Calculated properties

| crystal | space group | system | functional | remark | theoretical min. direct gap [eV] | experiment |
|---|---|---|---|---|---|---|
| silver mercury iodide | I$\bar{4}$2m, tetragonal | (101) surface, 5.7 Å thick layer | HSE12s | - | 3.074 | Ag2HgI4 (I-4): band gap = 2.45 eV (nanostructure, diffuse reflectance) |
| SrScAgTe3 | P21/m | - | HSE | - | 1.122 | - |
| GeSi$_5$ | R32, rhombohedral | - | HSE | - | 1.476 | - |
| AuAlS2 | P2/c | (110) surface, 12.6 Å film | HISS | - | 2.193 | - |
| AsCsH$_2$ | Cm, monoclinic | (010) surface, 5.9 Å thick layer | WC | - | 2.229 | - |
| Cs5CuSb2 | R-3m | (11-20) surface, 9.5 Å film | HSE03 | - | 0.437 | - |
| NbO2 | P21/c | - | HSE12s | - | 1.635 | - |
| CdK$_2$O$_2$ | Pbcn, orthorhombic | (010) surface, 6.1 Å thick layer | HSE | doubtful: the cells may differ in a second way, such as a distortion that only some of them made, so their differences needn't come from the stated change | 1.550 | - |
| BiSeY | P4/nmm, tetragonal | (100) surface, 8.4 Å thick layer | HSE | - | 1.229 | - |
| HgPoSe$_2$ | C2/m, monoclinic | freestanding sheet, 2 layers thick | r2SCAN+D3(BJ) | - | 0.991 | - |
| AsBaFMg | P4/nmm, tetragonal | (100) surface, 13.1 Å thick layer | r²SCAN | - | 1.840 | - |
| Cu$_2$LaO$_4$Y | P$\bar{3}$m1, trigonal | (11$\bar{2}$0) surface, 3.7 Å thick layer | r²SCAN | - | 2.742 | - |
| Te2As2Se | R-3m | sheet, 2 layers | HSE06+D3 | - | 1.136 | - |
| Cd$_2$Se$_3$Zn | Imm2, orthorhombic | (010) surface, 18.9 Å thick layer | HSE12 | - | 2.247 | bulk Cd2Se3Zn (alloy, P63mc): band gap = 1.99 eV (295 K, photoluminescence) |
| ClF$_2$K | R$\bar{3}$m, rhombohedral | (11$\bar{2}$0) surface, 8.6 Å thick layer | HSEsol | - | 5.269 | - |
| Ca$_6$SeTe$_5$ | C2/m, monoclinic | (010) surface, 13.2 Å thick layer | HSE | - | 2.322 | - |